First-principles data

| Compound | Space group | Functional | Remark | Result | measured |
|---|---|---|---|---|---|
| Mn4SiO4(TeO3)Cl2 | P2_1/m | r²SCAN+U+rVV10 | - | gap slope with pressure -70.8 meV/GPa; calculated gap slope with log volume 4.35 eV; calculated least direct gap slope with log volume 4.66 eV; log moment slope with log volume 0.05; hydrostatic bulk modulus 61.4 GPa | - |
| Hf2ZrSe6 | C2/m | r²SCAN+rVV10 | - | gap slope with pressure -122 meV/GPa; calculated gap slope with log volume 3.29 eV; calculated least direct gap slope with log volume 2.67 eV; hydrostatic bulk modulus 27.0 GPa | - |
| Bi2NiSnO6 | P2_1/c | r²SCAN+U | - | gap slope with pressure 14.2 meV/GPa; calculated gap slope with log volume -2.26 eV; calculated least direct gap slope with log volume -2.48 eV; log moment slope with log volume 0.00; hydrostatic bulk modulus 160 GPa | - |
| YAlSe3 | Pm | r²SCAN+rVV10 | - | gap slope with pressure -74.3 meV/GPa; calculated gap slope with log volume 1.63 eV; calculated least direct gap slope with log volume 1.18 eV; hydrostatic bulk modulus 22.0 GPa | - |
| Ga4SnSb2Se | I-42m | r²SCAN+rVV10 | - | gap slope with pressure 112 meV/GPa; calculated gap slope with log volume -5.96 eV; calculated least direct gap slope with log volume -5.96 eV; hydrostatic bulk modulus 53.4 GPa | - |
| C12H12CoS | C2 | r²SCAN+rVV10 | - | gap slope with pressure -19.2 meV/GPa; calculated gap slope with log volume 0.23 eV; calculated least direct gap slope with log volume 0.06 eV; hydrostatic bulk modulus 12.1 GPa | - |
| K2AlF5·H2O | Cmcm | r²SCAN | - | gap slope with pressure 181 meV/GPa; calculated gap slope with log volume -3.88 eV; calculated least direct gap slope with log volume -3.88 eV; hydrostatic bulk modulus 21.4 GPa | - |
| orthorhombic Ni3(AsO4)2 | - | r²SCAN+U | - | gap slope with pressure 22.2 meV/GPa; calculated gap slope with log volume -3.35 eV; calculated least direct gap slope with log volume -2.84 eV; log moment slope with log volume 0.01; hydrostatic bulk modulus 151 GPa | - |
| Sr4Te3S | P2/c | r²SCAN+rVV10 | - | gap slope with pressure -64.8 meV/GPa; calculated gap slope with log volume 2.58 eV; calculated least direct gap slope with log volume 2.58 eV; hydrostatic bulk modulus 39.8 GPa | - |
| AlNb4Te8 | R3m | r²SCAN+rVV10 | - | gap slope with pressure -33.4 meV/GPa; calculated gap slope with log volume 2.05 eV; calculated least direct gap slope with log volume 2.20 eV; log moment slope with log volume 4.98; hydrostatic bulk modulus 61.6 GPa | - |
| Zn2TeF8 | C2/m | r²SCAN | - | gap slope with pressure 10.3 meV/GPa; calculated gap slope with log volume -0.70 eV; calculated least direct gap slope with log volume -0.31 eV; hydrostatic bulk modulus 68.1 GPa | - |
| RbCr(SO4)2 | P-3 | r²SCAN+U | - | gap slope with pressure 37.0 meV/GPa; calculated gap slope with log volume -1.06 eV; calculated least direct gap slope with log volume -0.99 eV; log moment slope with log volume 0.01; hydrostatic bulk modulus 28.8 GPa | - |
| PrPS | Pnma | r²SCAN | 4f levels left out | gap slope with pressure 21.6 meV/GPa; calculated gap slope with log volume -1.68 eV; calculated least direct gap slope with log volume 0.78 eV; hydrostatic bulk modulus 77.7 GPa | - |
| GeSi2O6 | C2/c | r²SCAN | - | gap slope with pressure 2.9 meV/GPa; calculated gap slope with log volume -0.06 eV; hydrostatic bulk modulus 22.1 GPa | - |
| SnSe | P21/m | r²SCAN+rVV10 | - | gap slope with pressure -132 meV/GPa; calculated gap slope with log volume 3.85 eV; calculated least direct gap slope with log volume 0.73 eV; hydrostatic bulk modulus 29.2 GPa | SnSe (alpha-SnSe, GeS type, orthorhombic Pnma): bulk modulus = 31.1 GPa (synchrotron powder XRD in DAC) |
| LiNbO3 | C2/c | r²SCAN | - | gap slope with pressure 15.4 meV/GPa; calculated gap slope with log volume -1.07 eV; calculated least direct gap slope with log volume -0.64 eV; hydrostatic bulk modulus 69.9 GPa | LiNbO3 (R3c): bulk modulus = 115.4 GPa (single crystal, 298 K, constant E, Reuss value from measured single-crystal elastic constants) |
| Ca2PN3 | Cmce | r²SCAN | - | gap slope with pressure 24.1 meV/GPa; calculated gap slope with log volume -3.12 eV; calculated least direct gap slope with log volume -2.73 eV; hydrostatic bulk modulus 129 GPa | - |
| C14H18Ag2Br4N2 | P2_1/c | r²SCAN+rVV10 | - | gap slope with pressure 109 meV/GPa; calculated gap slope with log volume -1.31 eV; hydrostatic bulk modulus 12.0 GPa | - |
| Rb2KRhCl6 | P-3m1 | r²SCAN+rVV10 | - | gap slope with pressure -70.5 meV/GPa; calculated gap slope with log volume 0.81 eV; calculated least direct gap slope with log volume 0.81 eV; hydrostatic bulk modulus 11.5 GPa | - |
| B6P | R-3m | r²SCAN | - | gap slope with pressure 7.2 meV/GPa; calculated gap slope with log volume -1.48 eV; calculated least direct gap slope with log volume -0.26 eV; hydrostatic bulk modulus 207 GPa | bulk modulus = 192 GPa (rhombohedral, alpha-boron related, powder, 300 K, synchrotron X-ray diffraction in diamond anvil cell) |
| Ga2SeS2 | Imm2 | r²SCAN | - | gap slope with pressure 46.4 meV/GPa; calculated gap slope with log volume -1.63 eV; calculated least direct gap slope with log volume -1.64 eV; hydrostatic bulk modulus 35.1 GPa | - |
| SrLaAsS | R3m | r²SCAN+rVV10 | - | gap slope with pressure -43.2 meV/GPa; calculated gap slope with log volume 2.54 eV; calculated least direct gap slope with log volume 2.52 eV; hydrostatic bulk modulus 58.8 GPa | - |
| NbSbF10 | P-1 | r²SCAN+rVV10 | - | gap slope with pressure 33.8 meV/GPa; calculated gap slope with log volume -0.51 eV; calculated least direct gap slope with log volume -0.51 eV; hydrostatic bulk modulus 15.0 GPa | - |
| NiTe4O12 | P1 | r²SCAN+U | - | gap slope with pressure 18.5 meV/GPa; calculated gap slope with log volume -1.91 eV; log moment slope with log volume -0.04; hydrostatic bulk modulus 103 GPa | - |